First-principles data

Crystal  Symmetry  experimental value  Method  Average volume per atom [Å³/atom]
orthorhombic Pb4SSeTe2  Imm2  -  r²SCAN  31.8
cinnabar-type mercuric selenide  -  HgSe (F-43m): volume = 28.07 Å³/atom (diffraction)  PET-MAD-S 1.6+D3(BJ) (machine-learned potential)  26.7
tetragonal Ca5Au4Ga  P4/mmm  -  r²SCAN  23.7
rhombohedral Hf5Ga2B3  R-3m  -  GGA-PBEsol  16.4